First-principles data

Crystal; Space group; System; Functional; Remark; Conduction-band effective mass [mₑ]; observed
MgCdTe2; R3m; -1% biaxial strain in the (0001) plane; GLLB-SC; -; 0.15; -
Se; P3121; +2% uniaxial strain along [11-20]; PBE+D3(BJ); -; 0.11; -
InGaS2; P-6m2; -; r2SCAN+D3(BJ)-ATM; -; 0.20; -
Ag2GaAlO4; C2/m; -; DFT (PBEsol); doubtful: the gap is so narrow that the bands may be inverted; 0.25; -
Bi2WO6; Cmce; +2% uniaxial strain along [001], other dimensions held; DFT (PBE); doubtful; 0.32; -
TiSiO4; F-43m; started as F-43m; r2SCAN meta-GGA; -; 3.86; -
ordered Ge0.5Si0.5O2; Cmmm; -; DFT (PBEsol); -; 0.34; -
SnWO5; I4mm; -; DFT (PBE); doubtful; 0.98; -
α-quartz BeF2; -; -; DFT (PBEsol); -; 0.67; -
BeBrCl; Pbam; -1% uniaxial strain along [001]; r2SCAN+rVV10; -; 0.56; -
TaNbV2O10; Pm; -; DFT-LDA; -; 0.96; -
BaZrO3; I4/mcm; -1% uniaxial strain along [001]; r2SCAN meta-GGA; -; 0.51; -
WMoS2Se2; P3m1; +2% uniaxial strain along [11-20]; DFT-LDA; doubtful; 0.54; -
GaAl2As3; P3m1; -0.8% uniaxial strain along [1-100]; DFT-LDA; -; 0.08; -
Mg2SSe; R-3m; -2.4% biaxial strain in the (11-20) plane; DFT (PBEsol); -; 0.32; -
K2NiF4-type Ca2SiO4; I4/mmm; -1% biaxial strain in the (110) plane; DFT (PBEsol); -; 0.60; -
PbTiO3; P4mm; -; DFT (PBEsol); doubtful; 0.79; -
YSc2N3; C2/m; -; GLLB-SC; doubtful; 0.30; -
HfWO5; Pmc21; -; DFT (PBE); doubtful; 0.98; -
ordered W0.5Mo0.5Te2; P-6m2; +1% biaxial strain in the (0001) plane; rev-vdW-DF2; -; 0.48; -
h-BN; P63/mmc; -1% biaxial strain in the (0001) plane; non-SCC DFTB+LJ (tight binding); -; 0.55; -
SrAl2TiO6; P4/mmm; on the lattice of SrAl2ZrO6; r2SCAN meta-GGA; -; 1.00; -
KSrVO4; Pnma; +1.5% biaxial strain in the (100) plane; DFT (PBE); doubtful; 5.34; -
CsGeI3; P4/mbm; -; DFT (PBEsol); -; 0.07; -
Ba3SnTi2O9; P4/mmm; -; AM05; -; 0.64; -
K2SbNbO6; Pm; -; DFT (PBEsol); doubtful: it relaxed to a cell whose proportions differ from the given one's by over 8%; 0.25; -
MgCdZn2S4; Pm; -; GLLB-SC; -; 0.22; -
Li2TaNbO6; R-3; -; GLLB-SC; -; 0.83; -
Pb2ZrSnO6; Amm2; +2% biaxial strain in the (001) plane; DFT (PBEsol); -; 0.34; -
15R-ZnS; -; -; DFT (PBEsol); -; 0.17; ZnS (F-43m): electron mass 0.2 m_e (infrared cyclotron resonance in pulsed fields)
PbMg2SeTe2; Imm2; +2% uniaxial strain along [010], other dimensions held; SCAN; -; 0.59; -
MgSn5O6; P4mm; +1.5% biaxial strain in the (001) plane, other dimensions held; r2SCAN+rVV10; -; 0.39; -